[Boltzmann equation in PBEsol] cubic ordered Mg0.75Zn0.25Te (P-43m), temperature: 300: average phonon thermal conductivity at room temperature from Boltzmann transport with the PBEsol functional = 8.32 W m⁻¹ K⁻¹, PBEsol Boltzmann-transport lattice thermal conductivity κl along the lowest-κ direction at room temperature = 8.32 W m⁻¹ K⁻¹, ratio of highest to lowest directional lattice thermal conductivity at room temperature from the Boltzmann transport equation with PBEsol = 1.00, mean relative phonon linewidth at room temperature (BTE, PBEsol) = 1.25 %, κC/(κP + κC) at room temperature (PBEsol phonon BTE) = 1.28 %
[r²SCAN] orthorhombic CaNb2O4 (Pbcn): ρ = 5.47 g/cm3, formation energy with respect to competing phases = 17 meV/atom, crystal binding energy relative to isolated atoms = 6.67 eV atom⁻¹
[r²SCAN] rhombohedral Ba2NF (R-3m), temperature: 300, carriers: electrons, doping: 19: AMSET electron mobility along the second-best axis at room temperature = 18 cm²/(V s), fraction of electron scattering due to polar phonons in the pure crystal at room temperature = 99 %, polar optical phonon scattering rate of electrons in the pure crystal at room temperature = 164.1 per ps, AMSET-calculated mobility at room temperature for an electron concentration of 10¹⁹ cm⁻³ = 45 cm²/(V s), σ (AMSET, ne = 10¹⁹ cm⁻³, T = 300 K) = 72 S/cm, AMSET-calculated best-axis power factor (PF) at room temperature, maximized over electron concentration = 19.6 μW/(cm K²)
[HSEsol] cubic ordered Mg0.25Zn0.75S (P-43m): calculated lowest direct bandgap = 3.50 eV, ρ = 3.61 g/cm3, formation energy with respect to competing phases = 26 meV/atom [lab value: Mg0.25Zn0.75S (alloy, P63mc): band gap 3.95 eV (film, 300 K, optical transmission)]